Computed values

r2SCAN+rVV10 run on Hf2ZrN4 (Cmcm) finished: bulk elastic modulus = 251 GPa
DFT (r2SCAN) run on Ce2Co3Ru intermetallic (R-3m, No. 166) finished: bulk elastic modulus = 122 GPa
DFT (r2SCAN) run on cesium zinc tin telluride (Cs2ZnSnTe4) (I-42m, No. 121) finished: bulk elastic modulus = 17 GPa
r2SCAN+U run on lithium manganese oxide (Li7Mn16O32) (P1, No. 1) finished: bulk elastic modulus = 125 GPa
DFT (r2SCAN) run on Nd3ZnN (Pnma) finished: bulk elastic modulus = 75 GPa
r2SCAN+rVV10 run on barium indium antimonide (Ba5In2Sb6) (Pbam, No. 55) finished: bulk elastic modulus = 34 GPa
r2SCAN+rVV10 run on lutetium tin carbide (Lu3SnC) (Pm-3m, No. 221) finished: bulk elastic modulus = 99 GPa
DFT (r2SCAN) run on zirconium ruthenium oxide (Zr6RuO) (P-1, No. 2) finished: bulk elastic modulus = 129 GPa
DFT (r2SCAN) run on chromium ruthenium phosphide (CrRuP) (Pnma, No. 62) finished: bulk elastic modulus = 189 GPa
DFT (r2SCAN) run on GdRuO4 (C2/c) finished: bulk elastic modulus = 164 GPa
r2SCAN+U run on NaMg4V3O12 (I-42d) finished: bulk elastic modulus = 118 GPa
DFT (r2SCAN) run on Mn4N3 (P4/mmm) finished: bulk elastic modulus = 149 GPa
DFT (r2SCAN) run on TlBSe3 (Cc, No. 9) finished: bulk elastic modulus = 21 GPa
r2SCAN+rVV10 run on KPb2(CO3)2F (P6_3/mmc, No. 194) finished: bulk elastic modulus = 60 GPa
r2SCAN+rVV10 run on CaLaZn4 intermetallic (Imm2, No. 44) finished: bulk elastic modulus = 54 GPa
r2SCAN+U+rVV10 run on MoO(PO4) (P4/n) finished: bulk elastic modulus = 68 GPa
DFT (r2SCAN) run on chromium dinitride (CrN2) (P6_3/mmc, No. 194) finished: bulk elastic modulus = 345 GPa; vs experimental value: bulk modulus 286 GPa (in situ high-pressure X-ray diffraction)
DFT (r2SCAN) run on Mg2ZnBN3 (P6_3/mmc, No. 194) finished: bulk elastic modulus = 119 GPa
DFT (LDA) run on Heusler Au2HfIn finished: bulk elastic modulus = 161 GPa
r2SCAN+rVV10 run on spinel CuRh2Se4 finished: bulk elastic modulus = 106 GPa
DFT (r2SCAN) run on cerium niobium nitride (CeNb2N4) (Cmcm, No. 63) finished: bulk elastic modulus = 230 GPa
DFT (r2SCAN) run on ScInGaAlO6 (Pna2_1, No. 33), spin polarization neglected finished: bulk elastic modulus = 170 GPa
DFT (r2SCAN) run on Co7IrPd24 intermetallic (Pm-3m, No. 221) finished: bulk elastic modulus = 184 GPa
DFT (r2SCAN) run on europium lutetium oxide (EuLu2O4) (Pnma, No. 62) finished: bulk elastic modulus = 135 GPa
DFT (r2SCAN) run on bismuth scandium oxide (Bi3ScO6) (R-3, No. 148) finished: bulk elastic modulus = 74 GPa
DFT (r2SCAN) run on NaPd3Sn2 (P6mm) finished: bulk elastic modulus = 89 GPa
DFT (r2SCAN) run on hafnium zirconium nitride (HfZr2N2) (Immm, No. 71) finished: bulk elastic modulus = 201 GPa
r2SCAN+rVV10 run on calcium scandium oxide (CaSc2O4) (Pnma, No. 62) finished: bulk elastic modulus = 161 GPa
DFT (r2SCAN) run on La3MoSi6O18 (P3, No. 143) finished: bulk elastic modulus = 73 GPa
r2SCAN+rVV10 run on La4Mg intermetallic (I4/mmm, No. 139) finished: bulk elastic modulus = 27 GPa
DFT (r2SCAN) run on PrNi5B2 (Immm) finished: bulk elastic modulus = 176 GPa
r2SCAN+rVV10 run on Ag7Ga5 intermetallic (C2/m, No. 12) finished: bulk elastic modulus = 96 GPa